compound	space group	case	method	remark	computed band gap [eV]	measured
orthorhombic MoHf(010)	Cmmm	14.7 Å film	PBE	-	0.00	-
orthorhombic ZnBaF₄(110)	Cmc2₁	12.1 Å film	PBE0@PBE	-	7.77	-
wurtzite SiGe	P6₃mc	-	r²SCAN	-	0.66	Si0.5Ge0.5 (alloy, amorphous): optical gap 1.43 eV (film, hydrogenated a-Si,Ge:H, about 50 at.% Ge, magnetron sputtered, Tauc plot)
TiSnO4	Cmmm	-	LDA	-	1.66	-
rhombohedral MoS₂	-	-	HSE06	-	1.33	-
TiVO4	Cmmm	(010) surface, 6.6 Å film	PBE	doubtful: the gap is so narrow that the bands may be crossed or inverted	0.08	-
SbPbAsO6	P312	(11-20) surface, 10.4 Å film	HSE06@PBE	-	4.04	-
PbCdTe2	R-3m	(11-20) surface, 6.6 Å film	PBEsol	doubtful: the gap is so narrow that the bands may be crossed or inverted	0.06	-
trigonal In₃PAs₂(112̄0)	P3m1	8.5 Å film	HSE06	-	1.68	bulk In3PAs2 (alloy, F-43m): band gap 0.7 eV (0 K, transmission edge and photoluminescence)
trigonal HgCdSe₂(112̄0)	P3m1	8.7 Å film	LDA	-	1.02	-
cubic CoSe₂(001)	-	11.7 Å film	r²SCAN	-	0.00	bulk CoSe2 (pyrite, Pa-3): band gap 0 eV (a metal, no gap)
monoclinic W₃NbS₈	Cm	-	r2SCAN+rVV10	-	0.00	-
monoclinic MoWSe₄	Pm	-	r2SCAN+rVV10	-	0.92	Mo0.5W0.5Se2 (monolayer, P63/mmc): optical gap 1.57 eV (monolayer, 300 K, photoluminescence)
CdZnAl3GaO8	R3m	-	PBE0@PBE	-	5.28	-
trigonal Al₂AsSb	P3m1	-	HSE06@PBE	-	0.93	-
monoclinic WTaS₄	C2/m	freestanding sheet, 2 layers	PBE+D3(BJ)	-	0.00	-
bcc Fe(110)	Im3̄m	22.0 Å film	optB88-vdW	-	0.00	bulk Fe (Im-3m): band gap 0 eV (a metal, no gap)
chalcopyrite SnZnSb₂(110)	-	8.9 Å film	HSEsol	-	0.50	bulk SnZnSb2 (chalcopyrite, I-42d): band gap 0.4 eV (298 K)
rhombohedral InTl(101̄0)	R3̄m	5.0 Å film	PBE	-	0.00	bulk InTl (phase not stated): band gap 0 eV (a metal, no gap)
vacancy-ordered double perovskite PtCs₂I₆(111)	-	19.5 Å film	PBE	-	0.70	bulk PtCs2I6 (Fm-3m): band gap 1.3 eV (powder, experimental gap)
tetragonal SnHfSr₂O₆(100)	I4/m	11.5 Å film	PBE	-	2.67	-
Te5Se	P2	(100) surface, 5.8 Å film	PBE	-	0.60	-
orthorhombic Ag₂PtIr	Pmm2	-	revPBE	-	0.00	-
Sn2Ge3CSi4	Cm	-	r²SCAN	-	0.00	-
Si2GeSn	P3m1	-	HSEsol	doubtful: the step to a band edge, which was taken from another method's bands, may not hold here	0.00	-
monoclinic Al₄GaInN₆	Cm	-	PBEsol	-	2.27	-
Bi2Sb2STeSe4	Pm	-	PBE0@PBE	-	1.06	-
rock-salt PbSe(110)	Fm3̄m	8.8 Å film	HSE06	-	1.72	bulk PbSe (Fm-3m): band gap 0.27 eV (powder, diffuse reflectance)
monoclinic TaHfS₂Te₂	P2/m	freestanding sheet, 1 layer	optB86b-vdW	-	0.00	-
B2CSe	R3m	sheet, 3 layers	rev-vdW-DF2	doubtful	0.24	-
rhombohedral CdPbS₂	R3̄m	-	PBEsol	-	0.73	-
cubic Zn₄Se₃S	P4̄3m	-	HSEsol	-	2.29	-